- delta-TiH2 (Fm-3m, #225): optB88-vdW average volume per atom 7.2 Å³ per atom [experimental value: volume 7.25 Å³/atom (diffraction)]
- CdCl2-type NiI2: vdW-DF2 average volume per atom 33.2 Å³ per atom
- hexagonal close-packed Tc: PBE bulk modulus 299 GPa [experimental value: bulk modulus 281 GPa]
- Na6Si3OS8 (P21/c, #14): B3LYP computed minimum direct band gap 4.82 eV
- stephanite (Ag5SbS4): vdW-DF-cx ΔEf -0.10 eV/atom
- spinel MnFe2O4: r2SCAN+U, with HSE06's ε∞ static k value 16.5 [experimental value: static permittivity 15 (jacobsite, mineral, radio to microwave frequency)]
- YB6 (Pm-3m): PBEsol a-axis length 4.075 Å [experimental value: a = 4.102 Å (CaB6 type, single crystal, X-ray diffraction)]
- K2SiO3 (P21/c, #14): r2SCAN+D3 average volume per atom 16.4 Å³ per atom [experimental value: volume 16.80 Å³/atom (diffraction)]
- LaNi12B6 (Cmc21, #36): revPBE+D3 Ni spin magnetic moment ms 0.00 μ_B
- hcp Lu: rev-vdW-DF2 bulk modulus 50 GPa [experimental value: bulk modulus 48 GPa (polycrystal, 298 K)]
- A15 V3Si: HSE06 second-order elastic constant C33 312 GPa, second-order elastic constant C44 64.3 GPa, second-order elastic constant C66 64.3 GPa [experimental value: C44 81 GPa (A15)]
- body-centered cubic Na: revPBE aggregate shear modulus 2.57 GPa, isotropic Young's modulus 6.88 GPa, effective isotropic Poisson ratio 0.337, second-order elastic constant C11 7.9 GPa, second-order elastic constant C12 6.6 GPa, second-order elastic constant C13 6.6 GPa [experimental value: shear modulus 1.7 GPa (295 K, acoustic), Young's modulus 6.8 GPa (bcc), Poisson's ratio 0.34 (bcc, 298 K), C11 7.39 GPa (bcc, single crystal), C12 6.47 GPa (bcc, single crystal, 299 K)]
- cotunnite-type BaI2: PBE average volume per atom 44.0 Å³ per atom [experimental value: volume 42.18 Å³/atom (diffraction)]
- ferroelectric LiTaO3: PBE0 computed minimum direct band gap 6.21 eV [experimental value: smallest direct gap 4.9 eV (298 K)]
- NaCl-type SrS: BLYP static k value 12.5 [experimental value: static permittivity 9.4]
- L12 FePd3: MS2 a-axis length 3.837 Å [experimental value: a = 3.851 Å (cP4, L1_2 type)]